- α-BeI2 (Ibam): r²SCAN+D3(BJ) one-third of the trace of the high-frequency dielectric tensor 3.611, directionally averaged long-wavelength refractive index 1.900; vs measured: refractive index = 1.952 (orthorhombic, at 589 nm, least principal value)
- TiWN2 (Cm), neutral V_Ti defect (site 1 of 2), 24-atom cell, chemical potentials of the pure elements: vdW-DF-C09 (remark: doubtful: it includes the strain energy of another functional's geometry) defect formation energy 4.18 eV
- HgZnSSe (P3m1), (11-20) surface, 8.0 Å film: HSE06 computed min. direct gap 2.198 eV
- NbNiAl2 (I-4m2), (100) surface plane, thickness t = 3.8 Å: LDA electron work function 3.80 eV
- ordered In0.875Al0.125N (Cm), neutral V_N defect (site 1 of 6), 32-atom supercell: r²SCAN mean outward displacement of first-shell atoms from the defect site 0.021 Å, maximum change in position of a host atom 0.454 Å
- PbBr2 (P-3m1), two-dimensional (2D) nanosheet, thickness of 3 layers: PBE0@PBE computed electronic band gap 4.13 eV; vs measured: bulk PbBr2 (Pnma): optical gap = 3.93 eV (8 K, two-photon excitation spectroscopy)
- β-Y2Si2O7 (C2/m), (110) surface, 5.4 Å film: HSE06@PBE ionisation energy 7.46 eV
- TiNbSi4 (Amm2), (010) surface plane, thickness t = 7.0 Å: LDA density of states within about 0.2 eV of the Fermi energy 0.500 states/eV per atom
- SnS2, sheet: PBE lattice parameter a 3.699 Å, average nearest-neighbour interatomic distance 2.598 Å, thickness between the outermost atoms 2.957 Å, average distance between S and its 3 nearest neighbours 2.598 Å
- CoPtNi (P3m1): EAM (force field) compression modulus 187 GPa
- TlIn (R-3m): r²SCAN lattice parameter a 3.410 Å, cell length c 16.81 Å
- Li9Sb2As (Cmcm): PBEsol average volume per atom 18.3 Å³/atom
- ordered SrZr0.5Ti0.5O3 (I4/m): GW (G0W0@PBE) computed electronic band gap 4.29 eV
- Mg2HfSiAs4 (I-4): PBEsol compression modulus 60 GPa
- MgO, (001) surface plane, thickness t = 8.5 Å: PBE conduction band minimum below the vacuum level 1.71 eV; vs measured: MgO (Fm-3m): electron affinity = 1 eV
- NbMoS2Se2 (P-6m2), V substituting for Mo, 1 in 4: r²SCAN+rVV10 (remark: doubtful: the cells may differ in a second way, such as a distortion that only some of them made, so their differences needn't come from the stated change) density of states within about 0.4 eV of the Fermi energy 0.535 states/eV per atom
- Sc4GaN5 (C2/m): PBE computed electronic band gap 0.45 eV
- Pt10AuAlAs2 (Pmmm): PBE average volume per atom 16.4 Å³/atom
- rock-salt NbC (Fm-3m): rVV10 (remark: doubtful) density of states within about 0.4 eV of the Fermi energy 0.390 states/eV per atom
- ordered LiTa0.5Nb0.5O3 (R3), neutral V_Li defect (site 2 of 2), 40-atom supercell: BLYP net spin magnetisation per cell 1 μB, largest single-site spin moment (m_max) 0.133 μB
- ZrTi2FeNi2 (P2_1/m), (010) surface plane, thickness t = 6.2 Å: PBE (remark: doubtful) electron work function 3.84 eV
- GaN: PBEsol lattice parameter a 3.182 Å, cell length c 5.183 Å; vs measured: a = 3.19, c = 5.18 Å (hexagonal)
- Mg6S5Se (P3m1), As_Se defect, 1 out of 4: SevenNet-l3i5+D3(BJ) (machine-learned potential) energy of substitution 2.15 eV
- GeBiSbTe4 (C2/m): HSE06@PBE computed largest eigenvalue gap in the neighborhood of the Fermi level 0.684 eV, computed energy gap between occupied and unoccupied states 0.684 eV; vs measured: GeBiSbTe4 (trigonal, R-3m): band gap = 0.2 eV
- MgZnO2 (P3m1): PBEsol0 computed largest eigenvalue gap in the neighborhood of the Fermi level 3.886 eV, computed energy gap between occupied and unoccupied states 3.886 eV; vs measured: MgZnO2 (alloy, P63mc): band gap = 4.5 eV (film)
- WRe, film with its surfaces parallel to the (010) planes, ~9 Å slab cut parallel to the {110} planes of the cubic parent structure: LDA density of states within about 0.2 eV of the Fermi energy 1.082 states/eV per atom
- wurtzite ZnTe (P63mc), (11-20) surface, 6.5 Å film: PBE conduction band minimum below the vacuum level 3.43 eV; vs measured: ZnTe (F-43m): electron affinity = 3.53 eV
- Co3Mn (Pm-3m), (111) surface plane, thickness t = 7.9 Å: PBE (remark: doubtful) density of states within about 0.2 eV of the Fermi energy 1.802 states/eV per atom
- CaPbMo2O8 (I-4): HSE06@PBE computed largest eigenvalue gap in the neighborhood of the Fermi level 4.159 eV, computed energy gap between occupied and unoccupied states 4.159 eV
- CrSeTe (P3m1): rev-vdW-DF2 density of states within about 0.2 eV of the Fermi energy 0.526 states/eV per atom, Fermi velocity averaged over the Fermi surface 4.307 10⁵ m/s, spin polarization near the Fermi level 55.62 %, largest single-site spin moment (m_max) 2.581 μB
- wurtzite MgTe, (10-10) surface plane, thickness t = 8.0 Å: HSE06@PBE ionisation energy 6.33 eV
- orthorhombic AgInS2, (010) surface plane, thickness t = 4.1 Å: WC (remark: doubtful: it includes the strain energy of another functional's geometry) γ_surf 0.36 J m⁻²